Compound, Symmetry, Case, Method, Remark, Result, measured
Na2Te5, No. 12, -, DFT-PBEsol, -, lowest optical phonon at the zone centre (negative if imaginary) 16.77 cm⁻¹, -
NbPtZn, Cmcm, -, hybrid DFT (HSE06), doubtful: it relaxed to a cell whose proportions differ from the given one's by over 8%, calculated band gap 0.0 eV, -
Ni3Co, No. 166, -, PBEsol+SOC, -, "density of states within about 0.2 eV of the Fermi level 1.274 states/eV per atom; largest spin moment on one atom 1.686 μB; largest orbital moment on one atom, in size 0.071 μB", "Ni3Co (alloy, Fm-3m): ordered moment = 1.9 μB (for Co, neutron diffuse scattering)"
AuSrSi, No. 51, -, DFT-PBEsol, doubtful, density of states within about 0.2 eV of the Fermi level 0.353 states/eV per atom, -
NbTa4TiC6, No. 156, -, PET-MAD-S 1.6 (machine-learned potential), -, volume 11 Å³ per atom, -
Cu2GaBS4, I-4, "+4.5% uniaxial strain along [100], other dimensions held", LC-ωPBE, -, calculated band gap 7.8 eV, -
ScCdAsSe, No. 160, -, DFT-PBEsol, -, calculated band gap 1.5 eV, -
La6P2Se3S, C2, -, vdW-DF-C09, doubtful: it includes the strain energy of another functional's geometry, energy of mixing from La3PSe2 and La3PS2 in the Immm structure 3.274 meV/atom, -
ordered Mg0.25Zn0.75S, No. 215, -, DFT-PBEsol, -, energy of formation -1.0 eV per atom, -
InGaLu3N5, No. 44, -, DFT (r2SCAN), -, hole mass (harmonic mean over directions) 0.406 m_e, -
TiTaMoRh, F-43m, -, DFT (LDA), -, volume 15 Å³ per atom, -
ordered Zr0.5Ti0.5Ta2Mo3, No. 12, at a pressure of 2.5 GPa, PET-OMat-S (machine-learned potential), -, lowest optical phonon at the zone centre (negative if imaginary) 104.3 cm⁻¹, -